AgCuO2 (Pmmm, no. 47); DFT (LDA); volume: 12.2 Å³ per atom [experiment: AgCuO2 (R-3m): volume = 12.39 Å³/atom (diffraction)]